crystal & space group & case & functional & remark & volume [Å³/atom] & expt. \\
\hline
tetragonal NiCu$_2$I$_4$ & I$\bar{4}$2m & - & DFT (PBEsol) & - & 28 & - \\
ScRhTe & F-43m & - & r2SCAN meta-GGA & - & 21 & - \\
NiAs-type niobium monosulfide & - & (10$\bar{1}$0) in-plane biaxial strain of +1.5% & r2SCAN meta-GGA & - & 16 & unstrained NbS (P63/mmc): volume = 15.42 Å³/atom (diffraction) \\
rhombohedral Be$_3$CdSTe$_3$ & R3m & - & HSE06 hybrid DFT & - & 23 & - \\
2H-tin disulfide & P$\bar{3}$m1 & (0001) in-plane biaxial strain of -3% & rev-vdW-DF2 & - & 22 & - \\
CaCdF4 & I41/amd & - & r2SCAN meta-GGA & - & 13 & - \\
tetragonal Al$_3$PdSr & I4mm & - & HSE06 hybrid DFT & - & 21 & - \\
orthorhombic AgAsSe & Pnma & - & DFT (PBEsol) & - & 25 & - \\
In5Ge & P2/m & - & PET-OMat-S (machine-learned potential) & doubtful: it relaxed to a cell whose proportions differ from the given one's by over 8% & 27 & - \\
rhombohedral Ga$_2$In$_3$P$_3$Sb$_2$ & R3m & +1% strain applied along the [1$\bar{1}$00] axis & DFT (PBEsol) & - & 27 & - \\
SnGe12Si3 & P3m1 & -3% biaxial strain in the (0001) plane & GFN1-xTB (tight binding) & - & 23 & - \\
tetragonal titanium digermanide (TiGe$_2$) & I4/mmm & - & DFT (PBEsol) & - & 16 & TiGe2 (Fddd): volume = 15.97 Å³/atom (diffraction) \\
MgZnSn2P3Sb & P1 & - & PET-OMAD-S (machine-learned potential) & - & 25 & - \\
chalcopyrite silver aluminum telluride & - & +1.6% strain applied along the [110] axis & PET-OMAD-S (machine-learned potential) & - & 30 & unstrained AgAlTe2 (I-42d): volume = 29.31 Å³/atom (diffraction) \\
monoclinic VAlGaInAs$_4$ & Pm & +0.8% strain applied along the [100] axis & r2SCAN meta-GGA & - & 24 & - \\
TaNbCuAl3 & R3m & +2% uniaxial strain along [1-100] & vdW-DF3-opt2 & - & 15 & - \\
hexagonal Al$_3$Pd$_2$Sc & P6/mmm & - & HSE03 & - & 17 & - \\
In2Al2PSb3 & P-4m2 & - & DFT-LDA & - & 29 & - \\
cubic InAgSc$_2$ & Fm$\bar{3}$m & - & SevenNet-0 (machine-learned potential) & - & 22 & - \\
TlGeSbBr6 & P312 & - & HSE06 hybrid DFT & - & 37 & - \\
rhombohedral BiK$_2$CsF$_6$ & R3 & under 3 GPa & r2SCAN meta-GGA & - & 19 & - \\
trigonal GeSi$_5$C$_5$Sn & P3m1 & under 5 GPa & BLYP & - & 13 & - \\
tetragonal AlCu$_2$W & P4/mmm & - & r2SCAN meta-GGA & - & 13 & - \\
hexagonal WPdP$_2$ & P6$_3$/mmc & - & DFT (PBEsol) & - & 15 & - \\